Calculated properties

When ZnCdHg4Se2Te4 (C2) is calculated with DFT-PBEsol (remark: doubtful: it relaxed to a cell whose proportions differ from the given one's by over 8%), the average volume per atom is 28 Å3/atom.
When TaSe3 (P21/m) is calculated with r²SCAN+D3(BJ), the average volume per atom is 22 Å3/atom.
We ran WC on SnSO5 (C2/c) and found that its average volume per atom is 13 Å3/atom.
When Cs2MgSn (Cmcm) is calculated with PBEsol+D3, the average volume per atom is 44 Å3/atom.
When Fe2CoNi2 (R-3m) is calculated with DFT-PBEsol, the average volume per atom is 11 Å3/atom.
We ran DFT (r2SCAN) on Fe2Se2S (C2) and found that its average volume per atom is 15 Å3/atom.
When CuHg2AlS4 (I-4) is calculated with PET-MAD-S 1.6 (machine-learned potential), the average volume per atom is 22 Å3/atom.
We ran DFT-PBEsol on PbGeO4 (Pnc2) and found that its average volume per atom is 11 Å3/atom.
When In2Te5 (C2/m) is calculated with PET-MAD-S 1.6+D3(BJ) (machine-learned potential), the average volume per atom is 34 Å3/atom. In experiments on In2Te5 (C2/c), the volume is 35.19 Å³/atom (diffraction).
When Cs4Na4Tl4Bi3Sb (R3m) is calculated with DFT (r2SCAN), the average volume per atom is 41 Å3/atom.
When CoPd4Al5 (P4/mmm) is calculated with MACE-MPA-0 (machine-learned potential), the average volume per atom is 14 Å3/atom.
We ran rev-vdW-DF2 on ScS3 (P21/m) and found that its average volume per atom is 17 Å3/atom.
When L12 PdCu3 is calculated with MEAM (force field), the average volume per atom is 12 Å3/atom. Experimentally, it has a volume of 12.56 Å³/atom (diffraction).
When SrTe2 (C2/c) is calculated with MACE-MPA-0 (machine-learned potential) (remark: doubtful), the average volume per atom is 37 Å3/atom.
When Ca8SnPbO10 (P4) is calculated with SevenNet-0 (machine-learned potential), the average volume per atom is 15 Å3/atom.
We ran PET-MAD-S 1.6 (machine-learned potential) on Ra2GeO4 (I4/mmm) and found that its average volume per atom is 16 Å3/atom.